HSE06@PBE run on GaAlO₃ (space group R3c), uniaxial [0001] strain of +1%, laterally clamped finished: theoretical smallest direct gap = 5.630 eV; vs measured: GaAlO3 (alloy, R-3c): band gap 6.45 eV (film, XPS energy-loss onset)
SCAN run on BiAu₂AsO₈ (space group C2) finished: theoretical smallest direct gap = 1.390 eV
HSE06@PBE run on Si₅Ge₇ (space group Cm), at a pressure of 2 GPa finished: theoretical smallest direct gap = 0.783 eV
PBE run on Hf₂ZrBa₃O₉ (space group P4/mmm), -0.5% (001) biaxial strain finished: theoretical smallest direct gap = 3.522 eV
HSE06@PBE run on SnRb₂F₆ (space group P3̄), under +1.8% shear between [0001] and [11̄00] finished: theoretical smallest direct gap = 7.492 eV
PBE0@PBE run on ordered Hf₀.₅Zr₀.₅O₂ (space group Pmmn) finished: theoretical smallest direct gap = 6.953 eV
GFN1-xTB (tight binding) run on Mo₂WS₆ (space group Cm), -1.5% (001) biaxial strain finished: theoretical smallest direct gap = 1.467 eV
B3LYP run on CdTe, uniaxial strain ε = +0.5% along [111] finished: theoretical smallest direct gap = 1.880 eV; vs measured: unstrained CdTe (F-43m): band gap 1.51 eV (single crystal, 300 K, optical absorption)
HSE06@PBE run on rutile GeO2 (space group P42/mnm) finished: theoretical smallest direct gap = 2.953 eV; vs measured: band gap 4.68 eV (rutile)
GFN1-xTB (tight binding) run on ordered Ge₀.₁₂₅Si₀.₈₇₅ (space group Pm) finished: theoretical smallest direct gap = 0.406 eV
HSE06@PBE run on BAl₂As₂Sb (space group Cm) (remark: doubtful: the step to a band edge, which was taken from another method's bands, may not hold here) finished: theoretical smallest direct gap = 0.799 eV
PBEsol run on In2Te3, sheet finished: theoretical smallest direct gap = 0.746 eV
HSE06@PBE run on B₆P (space group R3̄m), -2% (101̄0) biaxial strain (remark: doubtful: the step to a band edge, which was taken from another method's bands, may not hold here) finished: theoretical smallest direct gap = 3.397 eV
PBEsol run on cubic perovskite TiSrO₃, uniaxial [110] strain of +2%, laterally clamped finished: theoretical smallest direct gap = 2.066 eV; vs measured: unstrained TiSrO3 (cubic perovskite, Pm-3m): smallest direct gap 3.75 eV (Γ-Γ)
HSE06@PBE run on paraelectric NbLiO₃ (space group R3̄c), at a pressure of 16 GPa finished: theoretical smallest direct gap = 4.800 eV; vs measured: NbLiO3 (R3c) at ambient pressure: smallest direct gap 4.12 eV (optical absorption)
HSE06@PBE run on ordered LiTa₀.₅Nb₀.₅O₃ (space group R3), at a pressure of 1.5 GPa finished: theoretical smallest direct gap = 5.545 eV
r2SCAN run on RbCsFCl (space group P4mm), uniaxial strain ε = +1% along [110] finished: theoretical smallest direct gap = 5.361 eV
HSE06@PBE run on Zr₂N₂S (space group P6₃/mmc), uniaxial strain ε = +3% along [11̄00] finished: theoretical smallest direct gap = 2.779 eV
rSCAN run on NbLaO₄ (space group P4̄m2) finished: theoretical smallest direct gap = 2.398 eV; vs measured: NbLaO4 (monoclinic fergusonite, C2/c): band gap 4.35 eV (powder, UV-vis diffuse reflectance)
PBE+D3(BJ) run on cubic diamond (C) finished: theoretical smallest direct gap = 5.646 eV; vs measured: smallest direct gap 7.3 eV (diamond)
WC run on PbSi₂C₃ (space group Imm2), uniaxial strain ε = +2.4% along [010] finished: theoretical smallest direct gap = 0.487 eV
PBE run on ordered Cs₁.₅Rb₁.₅OBr (space group Fmmm), -1.5% (001) biaxial strain finished: theoretical smallest direct gap = 0.337 eV
GFN1-xTB (tight binding) run on Mo2S3Se (space group P21/m) (remark: doubtful: it relaxed to a cell whose proportions differ from the given one's by over 8%) finished: theoretical smallest direct gap = 1.290 eV
r2SCAN+D3(BJ) run on AlCl₃ (space group C2/m), uniaxial strain ε = +1% along [010] finished: theoretical smallest direct gap = 5.843 eV